DFT results

La1 O4 V1 (P2₁/c), at the r2SCAN geometry
functional: B3LYP
calculated energy gap: 5.43 eV
experiment: band gap 3.5 eV (monoclinic monazite, powder)

Ir1 Nb1 (P4/mmm)
functional: RPBE
polycrystalline shear modulus G: 103 GPa
isotropic Young's modulus: 271 GPa
Poisson's ratio (polycrystalline average): 0.319
stiffness matrix element C11: 414 GPa
stiffness matrix element C12: 133 GPa
stiffness matrix element C13: 181 GPa
experiment: Young's modulus 268 GPa (L1_0)